## Ga3PAs2 (Cmc21)
r2SCAN results
lowest q = 0 optical phonon frequency ν_opt (minus sign if imaginary): 66.49 cm-1
directionally averaged lattice thermal conductivity κL at room temperature: 33.32 W/(m·K)
κl,avg (300 K, no isotope scattering): 34.08 W/(m·K)

## zinc-blende BeTe, +4.5% shear strain between [110] and [001]
r2SCAN results
lowest q = 0 optical phonon frequency ν_opt (minus sign if imaginary): 438.4 cm-1
⟨ε∞⟩: 6.897
mean long-wavelength refractive index: 2.626
measured: unstrained BeTe (F-43m): refractive index 2.65 (at 589 nm); unstrained BeTe (zinc blende, F-43m): electronic permittivity 7 (298 K, infrared reflection)

## VSe (P63/mmc), +2% uniaxial strain along [0001]
r2SCAN results
remark: not the ground state
lowest q = 0 optical phonon frequency ν_opt (minus sign if imaginary): 147.5 cm-1

## CoZnSi (P21/m)
HSE06 results
lowest q = 0 optical phonon frequency ν_opt (minus sign if imaginary): 114.6 cm-1

## Y2IrAgC (P4/mmm)
PET-OMat-S (machine-learned potential) results
lowest q = 0 optical phonon frequency ν_opt (minus sign if imaginary): 46.97 cm-1

## In2SnS (indium tin sulfide) (I-42d, tetragonal)
PBEsol results
lowest q = 0 optical phonon frequency ν_opt (minus sign if imaginary): 36.73 cm-1
directionally averaged lattice thermal conductivity κL at room temperature: 3.458 W/(m·K)
phonon thermal conductivity κph in the plane normal to c at room temperature: 3.544 W/(m·K)
lattice thermal conductivity κL along c at room temperature: 3.285 W/(m·K)
κl,avg (300 K, no isotope scattering): 3.482 W/(m·K)

## intermetallic TiAu4Al (Cmmm, orthorhombic)
EAM (force field) results
lowest q = 0 optical phonon frequency ν_opt (minus sign if imaginary): -29.13 cm-1

## Cu2CdSiSe4 (Pmn21, orthorhombic), +1% uniaxial strain along [010]
HSE06 results
lowest q = 0 optical phonon frequency ν_opt (minus sign if imaginary): 43.77 cm-1

## kesterite Cu2ZnGeS4 (I-4, tetragonal), +3% biaxial strain in the (110) plane
PBEsol results
lowest q = 0 optical phonon frequency ν_opt (minus sign if imaginary): 79.15 cm-1

## Ti3GaC (Cmcm), -2.4% uniaxial strain along [001], other dimensions held
MACE-MPA-0 (machine-learned potential) results
lowest q = 0 optical phonon frequency ν_opt (minus sign if imaginary): 120.1 cm-1

## SrClBr (R-3m, rhombohedral), on the lattice of BaClBr
optB88-vdW results
lowest q = 0 optical phonon frequency ν_opt (minus sign if imaginary): 52.29 cm-1

## YV2Ge2 (yttrium vanadium germanide) (I4/mmm, tetragonal)
LDA results
lowest q = 0 optical phonon frequency ν_opt (minus sign if imaginary): 131.5 cm-1

## HgZn3S3Se (P3m1)
r2SCAN results
lowest q = 0 optical phonon frequency ν_opt (minus sign if imaginary): 27.87 cm-1
directionally averaged lattice thermal conductivity κL at room temperature: 3.006 W/(m·K)
phonon thermal conductivity κph in the plane normal to c at room temperature: 3.846 W/(m·K)
κl,avg (300 K, no isotope scattering): 3.109 W/(m·K)

## Ca2Al2Se5 (calcium aluminum selenide) (P-3m1, trigonal)
HSE06+D3 results
lowest q = 0 optical phonon frequency ν_opt (minus sign if imaginary): 35.13 cm-1

## rhombohedral KNbO3
PBEsol results
lowest q = 0 optical phonon frequency ν_opt (minus sign if imaginary): 176.8 cm-1
⟨ε∞⟩: 5.521
mean long-wavelength refractive index: 2.350
birefringence Δn (ne − no): -0.091
measured: KNbO3 (Amm2): electronic permittivity 4.69, refractive index 2.33 (at 633 nm); KNbO3 (orthorhombic, Amm2): size of the birefringence 0.1789 (single crystal, at 532 nm)

## intermetallic Ti5ZnAl4 (P4/mmm, tetragonal)
PET-MAD-S 1.6 (machine-learned potential) results
lowest q = 0 optical phonon frequency ν_opt (minus sign if imaginary): 80.33 cm-1

## Sc2O3 (scandium oxide) (R-3, rhombohedral)
PBEsol results
lowest q = 0 optical phonon frequency ν_opt (minus sign if imaginary): 191.9 cm-1
directionally averaged lattice thermal conductivity κL at room temperature: 10.67 W/(m·K)
phonon thermal conductivity κph in the plane normal to c at room temperature: 12.18 W/(m·K)
lattice thermal conductivity κL along c at room temperature: 7.653 W/(m·K)
κl,avg (300 K, no isotope scattering): 10.68 W/(m·K)
measured: Sc2O3 (Ia-3): thermal conductivity 17 W/(m K) (polycrystal, 300 K), thermal conductivity 18 W/(m K) (295 K), thermal conductivity 18 W/(m K) (single crystal, undoped)

## intermetallic HfZrZn2 (P4/mmm, tetragonal)
HISS results
lowest q = 0 optical phonon frequency ν_opt (minus sign if imaginary): 117.8 cm-1

## Zn2ZrO4 (zinc zirconium oxide) (Imma, orthorhombic)
HSE06 results
lowest q = 0 optical phonon frequency ν_opt (minus sign if imaginary): 47.51 cm-1

## AuAsTe4 (C2/m), -1.5% uniaxial strain along [100]
PBEsol results
lowest q = 0 optical phonon frequency ν_opt (minus sign if imaginary): 47.23 cm-1

## 2H-ScCuO2, -3% uniaxial strain along [1-100]
PBEsol results
lowest q = 0 optical phonon frequency ν_opt (minus sign if imaginary): 50.68 cm-1
⟨ε∞⟩: 6.171
mean long-wavelength refractive index: 2.484

## intermetallic AgZn2Al (I-4m2, tetragonal)
HSE06 results
lowest q = 0 optical phonon frequency ν_opt (minus sign if imaginary): 103.1 cm-1

## GaAlPBi (Pmm2, orthorhombic)
LDA results
lowest q = 0 optical phonon frequency ν_opt (minus sign if imaginary): 56.53 cm-1

## intermetallic VCo3Al2 (P4/mmm, tetragonal), +2.4% uniaxial strain along [001], other dimensions held
PBEsol results
lowest q = 0 optical phonon frequency ν_opt (minus sign if imaginary): 147.4 cm-1

## Ga3AlN3As (Cm)
PBEsol results
lowest q = 0 optical phonon frequency ν_opt (minus sign if imaginary): 72.12 cm-1

## intermetallic TiRh5 (Cmmm, orthorhombic), at 5 GPa
PBEsol results
lowest q = 0 optical phonon frequency ν_opt (minus sign if imaginary): 149.9 cm-1

## MoAs2 (molybdenum arsenide) (Fd-3m, cubic)
r2SCAN results
lowest q = 0 optical phonon frequency ν_opt (minus sign if imaginary): 39.49 cm-1

## Zr8Fe3Ge (P422)
r2SCAN results
lowest q = 0 optical phonon frequency ν_opt (minus sign if imaginary): 65.04 cm-1

## CdTl4Sb4Se (R3m, rhombohedral)
PBEsol results
lowest q = 0 optical phonon frequency ν_opt (minus sign if imaginary): 17.61 cm-1

## cubic perovskite CaNbO3 (Pm-3m, cubic)
PBEsol results
lowest q = 0 optical phonon frequency ν_opt (minus sign if imaginary): -93.59 cm-1

## KMg4P3 (R-3m)
r2SCAN results
lowest q = 0 optical phonon frequency ν_opt (minus sign if imaginary): 96.70 cm-1

## intermetallic Hf2TiPt9 (P-3m1, trigonal), -0.75% biaxial strain in the (0001) plane
PBEsol results
lowest q = 0 optical phonon frequency ν_opt (minus sign if imaginary): 73.91 cm-1